DFT results

Formula  Symmetry  System  Method  Result  experiment
HfZrCu2GeSi  I4mm  -  DFT-r2SCAN  shear elastic modulus 93 GPa; modulus of elasticity in tension 232 GPa  -
MgRuGa2  P21/c  -  DFT-r2SCAN  E_f -0.37 eV per atom  -
La6IrGa2  P-62m  (10-10) face  DFT-r2SCAN  γ_surf 0.78 J m⁻²  -
MgZn3O4  Cm  -  DFT-r2SCAN  volumetric mass density 4.99 g/cc; decomposition energy ΔE_d (compound minus competing phases) 25 meV/atom; cohesive energy of the solid 4.11 eV per atom  -
Be3B7N7Te3  P-1  interstitial H  r2SCAN+rVV10, against HSE06's band edges  donor level below the CBM 2.04 eV; acceptor level above the VBM 0.53 eV; deepest defect level measured from the nearest band edge 0.53 eV; defect formation energy of interstitial hydrogen in the +1 charge state for E_F at the top of the valence band 1.62 eV  -
V6CN  C2  -  DFT-r2SCAN  volumetric mass density 6.01 g/cc; cohesive energy of the solid 5.64 eV per atom; total DOS at the Fermi energy 0.512 per eV per atom  -
Ni(NO3)2  P-1  -  r2SCAN+U+rVV10  volumetric mass density 3.20 g/cc; decomposition energy ΔE_d (compound minus competing phases) 27 meV/atom  -
In2Ta3S6  P-62m  -  r2SCAN+rVV10  volumetric mass density 7.05 g/cc; decomposition energy ΔE_d (compound minus competing phases) 42 meV/atom; cohesive energy of the solid 5.44 eV per atom; total DOS at the Fermi energy 0.25 per eV per atom  -
Li2AgMn2SiTe6  C2  -  DFT-r2SCAN  shear elastic modulus 8 GPa; modulus of elasticity in tension 21 GPa  -
MgZn2-type HfAl2  -  -  DFT-r2SCAN  volume 17.1 Å^3/atom  -
B2S3  Ama2  -  optB86b-vdW  volumetric mass density 1.90 g/cc  B2S3 (monoclinic, P21/c): density = 1.95 g/cm³ (directly measured density)
Na2AcF5  Cmcm  -  PBE0  net magnetic moment μ 0.00 μB per atom  -
Li3La3W2O12  Ia-3d  -  DFT-HSE06  volume 12.6 Å^3/atom  -
Pb7PtTi16O40  Amm2  -  r2SCANh  E_f -2.78 eV per atom  -
Ac2C2N  I41/amd  -  r2SCAN+rVV10  volumetric mass density 8.27 g/cc; cohesive energy of the solid 6.23 eV per atom; total DOS at the Fermi energy 0.243 per eV per atom  -
Ta5W17GeSb  I4mm  -  DFT-r2SCAN  volumetric mass density 17.30 g/cc; decomposition energy ΔE_d (compound minus competing phases) 70 meV/atom; cohesive energy of the solid 7.61 eV per atom; total DOS at the Fermi energy 0.41 per eV per atom  -
CsLi2Sb  P-3m1  -  r2SCAN+rVV10  decomposition energy ΔE_d (compound minus competing phases) 76 meV/atom  -
YHO  Pnma  -  DFT-r2SCAN  volumetric mass density 4.69 g/cc; decomposition energy ΔE_d (compound minus competing phases) -29 meV/atom; cohesive energy of the solid 5.59 eV per atom  -
Ta3Co2Ir9Zn4  Cmmm  -  DFT-r2SCAN  E_f -0.47 eV per atom  -
Zn4In2O7  P63/mmc  -  DFT-r2SCAN  E_f -1.64 eV per atom  -
ScTiN  C2/m  -  DFT-r2SCAN  net magnetic moment μ 0.00 μB per atom  -
RbYS2  R-3m  -  DFT-HSE06  theoretical direct gap E_g^dir 4.02 eV; theoretical SOC-corrected band gap 3.26 eV  RbYS2 (R-3m): band gap = 4.04 eV (doped, band edge in photoluminescence excitation)
Be3Hg2Si5As10  I-4  -  r2SCAN+rVV10  net magnetic moment μ 0.00 μB per atom  -
Hf2OsSi2  P4/mbm  (312) surface  DFT-r2SCAN  γ_surf 2.31 J m⁻²  -
BaLuGaO2Se2  P21/c  -  r2SCAN+rVV10  volume 22.2 Å^3/atom  -
SrIr2BeB  P4/mmm  -  DFT-r2SCAN  net magnetic moment μ 0.00 μB per atom  -
Al2SF4  P42/n  (101) surface  DFT-r2SCAN  ionization energy 7.79 eV  -
La3O  P63/mcm  -  a learned potential, on slabs that it relaxed and DFT didn't  ⟨γ⟩_Wulff (MLIP-relaxed slabs, not DFT-relaxed) 0.87 J m⁻²; surface area share of the dominant form in the equilibrium morphology (slabs relaxed by ML potential, not DFT) 39 %; flatness of the Wulff polyhedron based on surface slabs relaxed only with a machine-learned force field 1; Wulff shape elongation (MLIP-relaxed slabs, no DFT relaxation) 1.15; Wulff shape sphericity (MLIP-relaxed slabs, no DFT relaxation) 0.97  -
WSeS  Cm  -  DFT-HSE06  theoretical VBM–CBM gap 1.76 eV  WSeS (P3m1): optical gap = 1.9 eV (film, 1 layer, 0 K, photoluminescence)
Ni7Ti9O24  R3  face: (0 0 1)  the study of a magnetic slab (r2SCAN)  m_surf − m_bulk for the most magnetic element -0.29 μ_B  -
Zn3GeAs2S2  P-4m2  -  DFT-r2SCAN  net magnetic moment μ 0.00 μB per atom  -
KLi2P  Pmmn  -  DFT-HSE06  theoretical VBM–CBM gap 1.69 eV  -